RhZr3Si3Ge2 [#189] by PET-MAD-S 1.6 (machine-learned potential) => cell volume per atom 17 Å^3/atom
wurtzite SiC, -4.5% strain applied along the [0001] axis by vdW-DF2 => cell volume per atom 11 Å^3/atom [measured: unstrained SiC (P63mc): volume = 10.34 Å³/atom (diffraction)]
Be3Fe [#123] by rVV10 (remark: not the ground state) => cell volume per atom 8 Å^3/atom
ScCu4Zn [F-43m] by DFT-PBEsol => cell volume per atom 13 Å^3/atom
In2Al2YLa [#164] by DFT-PBEsol => cell volume per atom 24 Å^3/atom
ordered Ba1.5Sr0.5CdS3 [#8] by DFT-PBEsol => cell volume per atom 27 Å^3/atom
Nb2HfO7 [#205], under an applied pressure of 2 GPa by DFT-PBEsol => cell volume per atom 19 Å^3/atom
KGaO2 [P-3m1] by PBEsol+D3 => cell volume per atom 12 Å^3/atom [measured: KGaO2 (Pbca): volume = 15.07 Å³/atom (diffraction)]
Au5W [#155] by EAM (force field) => cell volume per atom 17 Å^3/atom
SrPd2P2 [P4/mmm] by PET-OMat-S (machine-learned potential) => cell volume per atom 18 Å^3/atom [measured: SrPd2P2 (I4/mmm): volume = 17.48 Å³/atom (diffraction)]
ordered Hg0.4Cd0.6S0.2Se0.8 [#44] by PET-OMat-S (machine-learned potential) => cell volume per atom 29 Å^3/atom
WV [#227], -0.75% (111) biaxial strain by PET-OMat-S (machine-learned potential) => cell volume per atom 15 Å^3/atom
ordered Cd0.75Zn0.25O [#215], +1% (110) biaxial strain by r²SCAN+D3(BJ)-ATM => cell volume per atom 15 Å^3/atom
PdBaO3 [#194] by PBEsol+U => cell volume per atom 14 Å^3/atom
Ti4AsInN2 [#187] by DFT-PBEsol => cell volume per atom 13 Å^3/atom
Rh3Sc [#194] by DFT-PBEsol => cell volume per atom 15 Å^3/atom [measured: Rh3Sc (Pm-3m): volume = 14.83 Å³/atom (diffraction)]